[DFT (r2SCAN)] Ca2CuSi3 (space group Imm2): net spin moment = 0.00 μB/atom
[hybrid DFT (HSE06)] Tl₂CdO₂ (space group I4/mmm, No. 139): ΔE_f = -0.43 eV per atom
[vdW-DF3-opt2] Y₂GeI₂ (space group R-3m, No. 166): net spin moment = 0.00 μB/atom
[r2SCAN+rVV10] ScInSi₂Se₆ (space group R3, No. 146): ΔE_f = -0.91 eV per atom
[DFT (r2SCAN)] Li₃Al₂ (space group R-3m, No. 166): density ρ = 1.54 g/cm³, energy relative to competing phases = -8 meV/atom, cohesive energy E_c = 2.58 eV per atom, DOS(E_F) = 0.18 per eV per atom
[r2SCAN+rVV10] Ba₂AuN (space group P-3m1, No. 164): ΔE_f = -0.69 eV per atom
[DFT (r2SCAN)] V4AuAlC2 (space group P-6m2): density ρ = 7.74 g/cm³, cohesive energy E_c = 5.63 eV per atom, DOS(E_F) = 0.48 per eV per atom
[PBEsol, at 300 K with vibrations] Tb₃InN (space group Pm-3m, No. 221): finite-temperature volume V at 300 K (DFT-PBEsol, vibrations included) = 22.06 Å³/atom; vs measured: volume 22.29 Å³/atom (diffraction)
[DFT (r2SCAN)] Y₂CF (space group P-3m1, No. 164): largest local moment = 0.05 μB, spontaneous magnetization = 0.00 T, magnitude of the spin polarisation of the Fermi-level density of states = 0.0 %, energy of the lowest non-ferromagnetic order relative to the ferromagnetic state = -40 meV per magnetic atom
[DFT (r2SCAN)] LiAlSi₂O₆ (space group P4₃, No. 78): density ρ = 2.36 g/cm³, energy relative to competing phases = 19 meV/atom, cohesive energy E_c = 6.17 eV per atom; vs measured: LiAlSi2O6 (spodumene, C2/c): density 3.13 g/cm³
[hybrid DFT (HSE06)] CuGaBr4 (space group P-42c): calculated minimum direct energy gap = 3.31 eV
[hybrid DFT (HSE06)] NbSe2Cl2 (space group C2/m): average volume per atom = 28.4 Å³/atom; vs measured: NbSe2Cl2 (P-1): volume 23.68 Å³/atom (diffraction)
[DFT (r2SCAN)] BaZnB₂O₅ (space group C2, No. 5): max. k_t² = 1.0 %, d_33,max = 5.5 pC/N, largest e_33 over all crystal orientations = 0.34 C/m2, max. clamped-film piezoelectric constant e31,f = 0.39 C/m2, maximum longitudinal piezoelectric voltage coefficient = 80.5 mV m/N, (e31,f²/ε)_max = 2.3 GPa
[DFT (r2SCAN)] Th₆C (space group C2/m, No. 12): imaginary part of the interband dielectric function averaged over 800–2500 nm = 73.1, average 700–1350 nm optical absorption per particle volume for a small spherical nanoparticle in water = 2.7 μm² per μm³, average 400–700 nm optical absorption per particle volume for a small spherical nanoparticle in water = 9.5 μm² per μm³
[r2SCAN+D4] RhGa₃ (space group Cmcm, No. 63): ΔE_f = -0.32 eV per atom; vs measured: RhGa3 (P42/mnm): formation enthalpy -179 kJ/mol (by direct synthesis calorimetry)
[r2SCAN+U] LiFe₂NbO₆ (space group R-3, No. 148): largest local moment = 3.90 μB, spontaneous magnetization = 0.00 T, energy of the lowest non-ferromagnetic order relative to the ferromagnetic state = -23.2 meV per magnetic atom
[hybrid DFT (HSE06)] anti-K2NiF4-type Ba₄Bi₂O: ΔE_f = -1.60 eV per atom
[DFT (r2SCAN)] Bi₂Sb (space group P-3m1, No. 164): net spin moment = 0.00 μB/atom
[DFT-PBEsol] NaZr₂Te₃ (space group R3m, No. 160): net spin moment = 0.00 μB/atom
[DFT (r2SCAN)] CaMg₄Pd (space group Pmma, No. 51): solar absorptance α_s (flat surface) = 22 %, quasi-static Q_LSPR (−ε_1/ε_2) at 532 nm = 1.52, reflectivity at 532 nm = 76 %, visible light transmittance of a film 10 nm thick = 32 %, difference in reflectivity between polarization directions at a wavelength of 532 nm = 0 points
[HSE06 with spin-orbit coupling] KAgPo (space group P4/nmm): HSE06+SOC band gap = 0.06 eV, signed inversion gap at the HSE06 level (positive if normal, negative if inverted) = 0.06 eV, topological bandgap E_g,topo (HSE06) = 0.00 eV
[r2SCAN+rVV10 with independent particles and HSE06's gap, where absorption reaches 1 per μm] KBaAs (space group F-43m, No. 216) (remark: by direct transitions alone, 0.45 eV above the indirect gap): photon energy at which the absorption coefficient reaches 1 μm⁻¹ = 2.03 eV
[the Wannier-Mott model (on r2SCAN's masses and permittivity)] K₂MgSnSe₄ (space group I-42m, No. 121): exciton Bohr radius (Wannier-Mott model) = 10.3 Å, Wannier–Mott exciton Rydberg energy Ry* = 0.142 eV
[DFT (r2SCAN)] MgInSn₄ (space group Pmmm, No. 47): solar absorptance α_s (flat surface) = 16 %, quasi-static Q_LSPR (−ε_1/ε_2) at 250 nm = 4.26, reflectivity at 250 nm = 86 %, visible light transmittance of a film 10 nm thick = 11 %